DFT results

Within hybrid DFT (HSE06), SiH2ClF in Cmc21 is found to have a calculated band gap of 6.7 eV. monoclinic Pu2YK3Se6 in C2/m was studied in hybrid DFT (HSE06), where its calculated band gap equals 2.5 eV. Within DFT (r2SCAN), tetragonal NiFe2Hf3 in P4/mmm is found to have a calculated band gap of 0.0 eV. Within DFT (r2SCAN), hexagonal Cu5Yb in P6/mmm is found to have a calculated band gap of 0.0 eV. cubic CrMg6O8 in Fm-3m was studied in hybrid DFT (HSE06), where its calculated band gap equals 2.8 eV. Within hybrid DFT (HSE06), YMgNpO6 in P-31c is found to have a calculated band gap of 2.9 eV. Within r2SCAN+rVV10, monoclinic ThAg2Tl2Te4 in C2/m is found to have a calculated band gap of 1.1 eV. Within GW (G0W0 from r2SCAN), SrB4O7 in Pmn21 is found to have a calculated band gap of 10.8 eV. As measured, it has an optical gap of 10.33 eV (orthorhombic Pmn21, optical absorption edge). monoclinic Sn3P4 in C2/m was studied in hybrid DFT (HSE06), where its calculated band gap equals 0.0 eV. Pt(PO4)(OH) in P-1 was studied in hybrid DFT (HSE06), where its calculated band gap equals 3.3 eV. Within hybrid DFT (HSE06), rhombohedral Mn2NiTl2O6 in R-3 is found to have a calculated band gap of 1.6 eV. Within hybrid DFT (HSE06), orthorhombic Sr3Se3O8Cl2 in Pnma is found to have a calculated band gap of 4.9 eV. Within hybrid DFT (HSE06), rhombohedral Sr4TeS3 in R-3m is found to have a calculated band gap of 2.2 eV. Within DFT (r2SCAN), Sc2NiCuC in P4/mmm is found to have a calculated band gap of 0.0 eV. Within hybrid DFT (HSE06), CsCeCoS3 in Cmcm is found to have a calculated band gap of 1.1 eV. tetragonal SrGe2P2 in P42mc was studied in hybrid DFT (HSE06), where its calculated band gap equals 1.1 eV. Within hybrid DFT (HSE06), hexagonal Ba3Na3SbAs2 in P-62m is found to have a calculated band gap of 1.5 eV. CoZr2S4 in Cm was studied in DFT (r2SCAN), where its calculated band gap equals 0.2 eV. Within DFT (r2SCAN), monoclinic Ga2Rh3Sc2 in C2/m is found to have a calculated band gap of 0.0 eV. rhombohedral Pt8Sr3Ba in R3m was studied in DFT (r2SCAN), where its calculated band gap equals 0.0 eV. hexagonal NH4MgBr3 in P63 was studied in r2SCAN+rVV10, where its calculated band gap equals 4.8 eV. trigonal Cr2TlK3O8 in P-3m1 was studied in hybrid DFT (HSE06), where its calculated band gap equals 3.5 eV. monoclinic AuPd3Mg in C2/c was studied in DFT (r2SCAN), where its calculated band gap equals 0.0 eV. RbLiY2O4 in Cmcm was studied in DFT (r2SCAN), where its calculated band gap equals 4.2 eV.